When SrPt2Al (Cmcm) is calculated with DFT-PBE, the magnetic moment is 0.0 μB per atom.
We ran DFT-r2SCAN on Cs3AgSn4 (Pmmn) and found that its volume is 44 Å³ per atom.
When Cs2Zn3SnAs4 (Ibam) is calculated with r2SCAN+rVV10, the magnetic moment is 0.0 μB per atom.
When cotunnite-type barium dibromide is calculated with DFT-r2SCAN, the volume is 35 Å³ per atom. Experiment gives it a volume of 33.90 Å³/atom (diffraction).
When rhombohedral ZnSeO₃ (zinc selenite) (No. 148) is calculated with r2SCAN+rVV10, the density is 4.91 g/cm³ and the cohesive energy is 3.77 eV/atom. In experiments on ZnSeO3 (α), the density is 3.94 g/cm³.
When tetragonal Ba₂MgRhSn₂ (No. 129) is calculated with DFT-r2SCAN, the bulk modulus is 34 GPa.
When Y2Fe3Ni (R-3m) is calculated with DFT-r2SCAN, the density is 6.80 g/cm³, the energy above competing phases is 80 meV/atom, the cohesive energy is 4.54 eV/atom and the states at Fermi level is 0.71 per eV per atom.
When tetragonal ordered Ba₀.₅Sr₀.₅NbO₃ (No. 123) is calculated with DFT-r2SCAN, the magnetic moment is 0.0 μB per atom.
We ran r2SCAN+D4 on rhombohedral P₄S₆Br₆ (No. 146) and found that its formation energy is -0.3 eV per atom.
When orthorhombic KDy₂NiO₅ (No. 62) is calculated with DFT-r2SCAN, the density is 7.10 g/cm³ and the energy above competing phases is 37 meV/atom.
We ran DFT-PBE on 2H-barium cobaltate and found that its formation energy is -1.8 eV per atom.
We ran r2SCAN+rVV10 on B2 ScCu (No. 221) and found that its magnetic moment is 0.0 μB per atom.
When hexagonal Zr₃TiOs₃Si₂ (No. 189) is calculated with DFT-r2SCAN, the volume is 17 Å³ per atom.
When tetragonal ErMo₂Si₂C (No. 123) is calculated with DFT-r2SCAN, the density is 7.68 g/cm³, the energy above competing phases is 110 meV/atom and the states at Fermi level is 0.46 per eV per atom.
We ran DFT-r2SCAN on tetragonal Fe₅PdN₄ (No. 115) and found that its formation energy is -0.1 eV per atom.
We ran DFT-r2SCAN on orthorhombic TlCu₂Br₃ (No. 63) and found that its formation energy is -0.6 eV per atom.
We ran r2SCAN+U on orthorhombic MnF₄ (manganese(IV) fluoride) (No. 59) and found that its density is 3.72 g/cm³ and its energy above competing phases is 7 meV/atom.
When Ag2BeI4 (I-42m) is calculated with r2SCAN+rVV10, the magnetic moment is 0.0 μB per atom.
We ran DFT-PBE on tetragonal K₂PtCl₄ (potassium chloroplatinite) (No. 123) and found that its volume is 31 Å³ per atom. When K2PtCl4 (P4/mmm) is measured, the volume is 29.23 Å³/atom (diffraction).
We ran DFT-r2SCAN on W (Pm-3n) and found that its formation energy is 0.1 eV per atom.
We ran G0W0 with the Bethe-Salpeter equation (from r2SCAN) on orthorhombic BaSi₂O₅ (barium disilicate) (No. 31) and found that its energy of the lowest direct exciton by G0W0 and the Bethe-Salpeter equation is 7.21 eV and its calculated binding energy of the exciton that the optical gap counts is 0.90 eV.
When monoclinic Li₂IrO₄ (No. 13) is calculated with DFT-r2SCAN, the volume is 11 Å³ per atom.
When monoclinic In₂Ti₃TeO₁₂ (No. 3) is calculated with DFT-r2SCAN, the density is 5.59 g/cm³, the energy above competing phases is 31 meV/atom and the cohesive energy is 5.49 eV/atom.
We ran HSE06 with spin-orbit coupling on PaCI (P4/nmm) and found that its band gap with spin-orbit coupling in HSE06 is 1.68 eV, its spin splitting at the valence edge in HSE06 is 0.000 meV, its Rashba coefficient of the valence edge in HSE06 is 0.00 eV Å, its spin splitting at the conduction edge in HSE06 is 0.000 meV, its Rashba coefficient of the conduction edge in HSE06 is 0.00 eV Å and its valley splitting of the valence edge in HSE06 is 0.000 meV.
When β-lithium tetrathiophosphate is calculated with DFT-r2SCAN, the volume is 20 Å³ per atom.
When trigonal BaLuFe₃O₇ (No. 149) is calculated with DFT-r2SCAN, the magnetic moment is 0.0 μB per atom.
When tetragonal Hg₂GeTe₄ (No. 82) is calculated with r2SCAN+rVV10, the density is 7.17 g/cm³, the energy above competing phases is -24 meV/atom and the cohesive energy is 2.35 eV/atom.
We ran DFT-HSE06 on monoclinic LuCu₂ScS₄ (No. 7) and found that its calculated band gap is 2.1 eV.
When tetragonal TiMo₆Mn (No. 139) is calculated with DFT-r2SCAN, the largest atomic moment is 2.88 μB, the magnetisation is 0.14 T, the size of the spin polarisation at Fermi level is 37 % and the lead of parallel spins over the best other order is 96 meV per magnetic atom.
When cubic LaNiBe₁₂ (No. 226) is calculated with PBEsol, harmonic, the lowest optical phonon at Γ (negative if imaginary) by PBEsol is 128 cm⁻¹, the highest phonon at Γ without the LO shift by PBEsol is 592 cm⁻¹, the lowest phonon among the waves that double the cell (negative if imaginary) by PBEsol is 112 cm⁻¹, the most imaginary phonon (negative, or 0 if there is none) by PBEsol is 0 cm⁻¹, the top of the phonon spectrum by PBEsol is 596 cm⁻¹ and the mean phonon frequency by PBEsol is 419 cm⁻¹.
When orthorhombic Ba₂CuPdO₄ (No. 51) is calculated with DFT-r2SCAN, the largest atomic moment is 0.57 μB, the magnetisation is 0.00 T and the lead of parallel spins over the best other order is -5.3 meV per magnetic atom.
We ran DFT-r2SCAN on BaLu2ZnO5 (Pnma) and found that its calculated band gap is 3.5 eV.